{"compound": "Ba2InSbSe5", "space_group": "Cmc2_1, no. 36", "method": "HSEsol", "unit-cell parameter a [angstrom]": 4.261, "cell parameter along the b axis [angstrom]": 18.927, "cell length c [angstrom]": 13.061, "observed": "a = 4.305, b = 18.968, c = 13.034 Å (153 K, X-ray diffraction, on the paper's own axes)"}
{"compound": "double perovskite Ca2AlTaO6", "method": "HSEsol", "unit-cell parameter a [angstrom]": 5.320, "cell parameter along the b axis [angstrom]": 5.386, "cell length c [angstrom]": 9.227, "lattice parameter β [degrees]": 125.06}
{"compound": "CsTbCdSe3", "space_group": "Cmcm", "method": "r²SCAN", "unit-cell parameter a [angstrom]": 4.285, "cell parameter along the b axis [angstrom]": 16.128, "cell length c [angstrom]": 11.176, "observed": "a = 4.261, b = 15.832, c = 11.11 Å (153 K, diffraction, on the paper's own axes)"}
{"compound": "RbCu2VS4", "space_group": "Ama2", "method": "r²SCAN+rVV10", "unit-cell parameter a [angstrom]": 7.301, "cell parameter along the b axis [angstrom]": 18.083, "cell length c [angstrom]": 5.365, "observed": "a = 7.382, b = 18.187, c = 5.413 Å (293 K, diffraction, on the paper's own axes)"}
{"compound": "sodium indium telluride (NaInTe2)", "space_group": "I4/mcm, no. 140", "method": "LDA", "unit-cell parameter a [angstrom]": 8.108, "cell length c [angstrom]": 7.034, "observed": "a = 8.33, c = 7.27 Å (diffraction)"}
{"compound": "B1 LaP", "method": "AM05", "unit-cell parameter a [angstrom]": 5.982, "observed": "a = 6.02 Å (cubic)"}
{"compound": "hexagonal MnPtGa", "space_group": "P63/mmc", "method": "LDA", "unit-cell parameter a [angstrom]": 4.249, "cell length c [angstrom]": 5.255, "observed": "a = 4.334, c = 5.583 Å (single crystal, 300 K, single-crystal X-ray diffraction)"}
{"compound": "KH3Se2O6", "space_group": "Pbcn, no. 60", "method": "revTPSS", "unit-cell parameter a [angstrom]": 16.687, "cell parameter along the b axis [angstrom]": 6.527, "cell length c [angstrom]": 6.497}
{"compound": "double perovskite Ba2ZnWO6", "method": "MS2", "unit-cell parameter a [angstrom]": 8.103, "observed": "a = 8.116 Å"}
{"compound": "rubidium gold chloride (RbAuCl4)", "space_group": "C2/c, no. 15", "method": "r²SCANh", "unit-cell parameter a [angstrom]": 12.434, "cell parameter along the b axis [angstrom]": 5.886, "cell length c [angstrom]": 9.977, "lattice parameter β [degrees]": 101.34, "observed": "b = 5.902 Å (crystal structure determination, on the paper's own axes)"}
{"compound": "ytterbium boride (YbB6)", "space_group": "Pm-3m, no. 221", "method": "optB86b-vdW", "unit-cell parameter a [angstrom]": 4.113, "observed": "a = 4.14 Å (cubic)"}
{"compound": "AsI3", "space_group": "R-3, no. 148", "method": "optB86b-vdW", "remark": "it relaxed far from the starting structure", "unit-cell parameter a [angstrom]": 7.114, "cell length c [angstrom]": 20.132, "observed": "a = 7.209, c = 21.436 Å (diffraction)"}